DFT results

1. Sn$_{3}$ZnO$_{4}$ (#160): MACE-MPA-0 (machine-learned potential) (remark: doubtful: it includes the strain energy of another functional's geometry) energy of formation -1.28 eV per atom
2. NbW$_{2}$MoSi$_{8}$ (#65): PBE (remark: doubtful: the average over energy may be far from the value at the Fermi level itself, and can even change the other way) density of states within about 0.4 eV of the Fermi level 0.232 states/eV per atom
3. W$_{3}$MoSi$_{8}$ (#12), -0.75% strain applied along the [010] axis: PBEsol longest distance from Si to its first shell of neighbours 2.621 Å, mean transverse strain 0.146 %
4. PdSb3 (Im-3): PBEsol density of states within about 0.4 eV of the Fermi level 0.480 states/eV per atom, shear modulus (Hill average) 27.69 GPa, Young's modulus (Hill average) 74.49 GPa, elastic constant C11 132.9 GPa, elastic constant C12 53.75 GPa, elastic constant C44 21.73 GPa
5. Ga$_{8}$N$_{5}$P$_{3}$ (#156), +3% biaxial (0001) strain at constant perpendicular cell length: PBE energy relative to the unstrained cell 19.71 meV/atom, mean in-plane stress, positive in tension 6.713 GPa
6. Ba$_{2}$VGa$_{3}$O$_{8}$ (#4): PBE+U largest spin moment on one atom 1.860 μB
7. monoclinic MnSb2S4 (C2/m), -1.5% biaxial strain in the (001) plane: rev-vdW-DF2 volume 22.4 Å³ per atom [lab value: unstrained MnSb2S4 (Pnma): volume 22.45 Å³/atom (diffraction)]
8. Pd$_{4}$Co$_{2}$Si$_{3}$ (#38): PBEsol density 9.037 g/cm³, mean distance to the nearest neighbour 2.338 Å, lattice constant a 3.584 Å, lattice constant b 10.31 Å, lattice constant c 6.242 Å, mean distance from the Co site to its 4 nearest neighbours 2.300 Å
9. hexagonal vanadium disilicide, -1.6% strain applied along the [11$\bar{2}$0] axis: SevenNet-0 (machine-learned potential) energy relative to the unstrained cell 1.523 meV/atom, uniaxial stress, positive in tension -2.394 GPa
10. MnRh2Ti (Fm-3m): PBEsol elastic constant C44 107.5 GPa, largest spin moment on one atom 3.658 μB, Poisson's ratio (Hill average) 0.324, longitudinal speed of sound in a polycrystal 5.871 km/s, transverse speed of sound in a polycrystal 2.995 km/s, elastic Debye temperature 415.4 K
11. Na3FeO4 (Pmn21), +1.6% biaxial strain in the (001) plane, other dimensions held: LDA mean distance to the nearest neighbour 1.928 Å, shortest distance from O to its first shell of neighbours 1.687 Å, longest distance from O to its first shell of neighbours 1.737 Å
12. Si$_{4}$GeC$_{3}$ (#215): PET-OMat-S (machine-learned potential) volume 12.9 Å³ per atom
13. low quartz (silicon(IV) oxide), biaxially strained by +1% in the (0001) plane: HSE06@PBE calculated band gap 7.73 eV [lab value: unstrained SiO2 (hexagonal, P3121): band gap 8.9 eV (direct)]
14. MnCoB$_{2}$ (#11): SCAN density of states within about 0.2 eV of the Fermi level 0.505 states/eV per atom, spin polarisation near the Fermi level -55.84 %, largest spin moment on one atom 2.178 μB
15. TiTaNb$_{2}$N$_{4}$ (#156): r2SCAN energy of formation -1.44 eV per atom
16. fluorite-type magnesium difluoride (#225): LDA (remark: without LO-TO splitting) top optical phonon 416 cm⁻¹ [lab value: MgF2 (rutile, P42/mnm): highest zone-centre phonon 511.2 cm⁻¹ (single crystal, 300 K, Raman spectroscopy)]